Calculations on Pt4GeSi in P-6m2 with MACE-MPA-0 (machine-learned potential) (remark: without LO-TO splitting) yield a top zone-centre optical mode of 252 cm^-1.
In experiments on CaCl2 (Pnnm), the volume is 28.09 Å³/atom (diffraction). With PW91, we obtain for orthorhombic calcium dichloride in Pnnm a mean atomic volume of 29 Å³ per atom.
With GGA-PBE, we obtain for rock salt lanthanum monoselenide a density of states within about 0.2 eV of the Fermi energy of 0.531 states/eV per atom, an average v$_{F}$ of 8.127 10⁵ m/s, a Voigt–Reuss–Hill shear modulus of 28.56 GPa, a Hill-averaged Young's modulus of 75.50 GPa, an elastic stiffness coefficient c$_{11}$ of 171.4 GPa and an elastic stiffness coefficient c$_{12}$ of 20.05 GPa.
Calculations on CuAu-I ordered InGaAs2 in P-4m2 (+1.5% biaxial strain in the (001) plane) with GGA-PBE yield a mean atomic volume of 27 Å³ per atom.
Calculations on K$_{2}$Au$_{2}$GeSe$_{4}$ in Fddd with GGA-PBE yield a bulk elastic modulus of 15 GPa.
As measured, unstrained HgS (cinnabar, P3121) has a longitudinal speed of sound of 2.4 km/s and a transverse speed of sound of 1.27 km/s. As measured, unstrained HgS (phase not stated) has a Debye temperature of 152 K (calorimetric, extrapolated to 0 K). Calculations on wurtzite HgS in P63mc (on the lattice of CdS) with GGA-PBEsol (remark: doubtful) yield an elastic stiffness coefficient c$_{44}$ of 10.26 GPa, a Hill-averaged Poisson ratio of 0.427, an isotropic aggregate V$_{P}$ of 3.340 km/s, an aggregate shear-wave velocity V$_{S}$ of 1.194 km/s and an elastic-constant Debye temperature T$_{D}$ of 138.0 K.
As measured, AlAs (F-43m) has a volume of 22.67 Å³/atom (diffraction). Calculations on wurtzite aluminium arsenide in P6$_{3}$mc with GGA-PBEsol yield a mean atomic volume of 23 Å³ per atom.
Calculations on Sn$_{4}$S$_{3}$Se$_{2}$Te$_{3}$ in Pm (-3.6% uniaxial strain along [010]) with PBE+D3(BJ) yield a distance from Te to its farthest first-shell neighbor of 2.945 angstrom and a mean lateral strain ε$_{lat}$ of 1.278 %.
With AM05, we obtain for CuCrO$_{2}$ (copper(I) chromite) in C2/m (on the lattice of PdCrO2) a net magnetization of 0.0 μB per atom.
With GGA-PBE, we obtain for Cs$_{4}$Cu$_{6}$Te$_{5}$ in P31m (+1.6% biaxial strain in the (11-20) plane) a mean atomic volume of 41 Å³ per atom.
Calculations on KThCuS$_{3}$ in Cmcm with GGA-PBEsol yield a ΔH$_{f}$ of -1.5 eV atom⁻¹.
Calculations on hexagonal gallium(III) phosphide with PBE+D4 yield an energy relative to zinc blende of 11.96 meV per atom.